First-principles data

formula & symmetry & case & functional & remark & highest phonon wavenumber at q = 0 (without LO–TO splitting) [1/cm] & measured \\
\hline
cubic BAs & F-43m & - & GFN1-xTB (tight binding) & without LO-TO splitting & 703 & highest zone-centre phonon 698 cm⁻¹ (zinc blende, single crystal, 294 K, Raman spectroscopy) \\
ordered In$_{0.25}$Ga$_{0.25}$Al$_{0.5}$N & I-4 & +2.4% [100] uniaxial strain & LDA & without LO-TO splitting & 714 & - \\
ordered Hf$_{0.5}$Zr$_{0.5}$I$_{2}$Cl$_{2}$ & P2 & - & LDA & without LO-TO splitting & 374 & - \\
InAlPAs & Pmm2 & - & PBEsol & without LO-TO splitting & 399 & - \\
alpha-hafnium metal & - & - & PBEsol & without LO-TO splitting & 106 & - \\
tin copper oxide (SnCuO$_{2}$) & P4mm & - & PBE+D3(BJ) & without LO-TO splitting & 531 & - \\
intermetallic Ag$_{3}$Fe & Fm-3m & - & MACE-MPA-0 (machine-learned potential) & without LO-TO splitting & 160 & - \\
cobalt zirconium silicide (Co$_{2}$ZrSi$_{2}$) & I4/mmm & -1.5% [110] uniaxial strain & PBEsol & without LO-TO splitting & 516 & - \\
Nb6BiSb & Pm-3 & - & PBEsol & without LO-TO splitting & 239 & - \\
ordered Cd$_{0.5}$Hg$_{0.5}$S & P3m1 & ε$_{biax}$ = +0.75% in the (0001) plane & PET-OMAD-S (machine-learned potential) & without LO-TO splitting & 286 & - \\
C15 Zn$_{2}$Zr & Fd-3m & - & PET-OMat-S (machine-learned potential) & without LO-TO splitting & 261 & - \\
tin silicide (SnSi$_{5}$) & Imm2 & ε$_{biax}$ = -1% in the (001) plane & PET-OMAD-S (machine-learned potential) & without LO-TO splitting & 494 & - \\